DFT results

zinc-blende GaP by PET-MAD-S 1.6 (machine-learned potential) => arithmetic mean of the Voigt and Reuss shear moduli 49.11 GPa, modulus of elasticity (Hill average) 121.8 GPa, C11 122.4 GPa, C12 55.64 GPa, C44 63.59 GPa, Poisson's ratio from the Hill-averaged bulk and shear moduli 0.240; vs measured: shear modulus 56 GPa (polycrystal, 298 K), Young's modulus 140 GPa, C11 141.2 GPa (cubic ZnS structure), C12 62.53 GPa (zincblende, single crystal, 300 K, n-type, 1-8e16 cm-3), C44 70.47 GPa (single crystal, 300 K), Poisson's ratio 0.31 (single crystal)
Ti4Pt3NiSi8 in Pm by PBE => V/N 15.4 A^3/atom
LaPbGe in P-6m2 by PBE => formation energy from the elements -0.43 eV/atom
ordered Mg1.5Zn0.5SiO4 in R-3m, (0001) biaxial strain, ε = +2.4% by rigid-ion Morse (force field) => V/N 9.9 A^3/atom
VFe in Cmmm by PBE (remark: doubtful: it includes the strain energy of another functional's geometry) => formation energy from the elements -0.08 eV/atom
CdPdAl2 in Fm-3m by revPBE => wavenumber of the lowest-lying optical phonon at the Brillouin zone centre (negative if imaginary) 52.85 cm^-1
ordered Sn0.375Si0.125Ge0.5 in Cm by PBEsol => unit cell dimension a 14.12 Å, b-axis length 4.206 Å, lattice parameter c 7.321 Å, mass density 5.233 g/cm3, average distance from each atom to its closest neighbor 2.526 Å, β (conventional cell) 99.87 °
BiSe in Fm-3m by vdW-DF-C09 => V/N 28.9 A^3/atom; vs measured: volume 26.87 Å³/atom (diffraction)